rev-vdW-DF2 run on germane (GeH4) (#217) finished: strong-absorption onset (α = 10 μm⁻¹) = 6.159 eV, reflectivity at 589 nm = 6.546 %, refractive index at 589 nm = 1.688, extinction coefficient k at 589 nm = 0.000, refractive index at 193 nm = 3.012, extinction coefficient k at 193 nm = 0.557
vdW-DF-C09 run on C5H5Br2N (#29), at 6 GPa (remark: doubtful: the cell isn't fully relaxed) finished: mean atomic volume = 10.2 Å³/atom; vs expt.: C5H5Br2N (Pca21) at ambient pressure: volume = 13.58 Å³/atom (297 K, diffraction)
rigid-ion Morse (force field) run on LiNbO3-type ZnSnO3 (R3c), +1.5% biaxial strain in the (11-20) plane finished: E_strain = 5.074 meV/atom, average in-plane stress (tensile positive) = 4.810 GPa
GGA-PBEsol run on calcium orthotellurate (Ca3TeO6) (#148) (remark: without LO-TO splitting) finished: top zone-centre optical mode = 717 cm^-1